Calculated properties

| Compound | Symmetry | Case | Method | Remark | Volume per atom [Å^3/atom] | experiment |
|---|---|---|---|---|---|---|
| HfCo6Ge6 | P6/mmm | +0.8% biaxial strain in the (10-10) plane | GGA-PBEsol | - | 12.8 | - |
| gamma-MoNi3 | - | +1.2% equibiaxial strain in (010) | PET-OMat-S (machine-learned potential) | - | 12.0 | unstrained MoNi3 (Pmmn): volume 11.90 Å³/atom (diffraction) |
| Ge2MoSi4Ti2 | #21 | +1.5% equibiaxial strain in (100) | r2SCAN meta-GGA | - | 14.7 | - |
| FeLuSi | #62 | - | r2SCAN meta-GGA | - | 15.5 | - |
| CoH6Rb3 | #225 | - | PET-OMat-S (machine-learned potential) | - | 15.8 | - |
| Cl5Hg2K | #71 | - | PET-MAD-S 1.6 (machine-learned potential) | - | 25.6 | - |
| Ni3RuY4 | #139 | -1.5% equibiaxial strain in (001) | r2SCAN meta-GGA | - | 18.9 | - |
| copper aluminum selenide | #43 | - | r2SCAN meta-GGA | - | 21.6 | CuAlSe2 (I-42d): volume 21.54 Å³/atom (diffraction) |
| CoMoNi2Si4W | #5 | at p = 16 GPa | BEEF-vdW | - | 13.2 | - |
| Ge2H2S3 | #148 | at p = 1.5 GPa | HSE06+D3 | - | 19.3 | - |
| Rh8Cu | I4/mmm | - | GGA-PBEsol | - | 13.4 | - |
| L12 FePt3 | Pm-3m | at 5 GPa | GGA-PBEsol | not the ground state | 14.1 | FePt3 (Pm-3m) at ambient pressure: volume 14.42 Å³/atom (diffraction) |
| AgAs2AuCa2 | #187 | - | GGA-PBEsol | - | 21.8 | - |
| Cr5Al | C2/m | - | GGA-PBEsol | - | 11.6 | - |
| Cs2InCrBr6 | Fm-3m | - | GGA-PBEsol | not the ground state | 33.3 | - |
| titanium(II) telluride | #187 | - | GGA-PBEsol | - | 20.4 | TiTe (P63/mmc): volume 20.34 Å³/atom (diffraction) |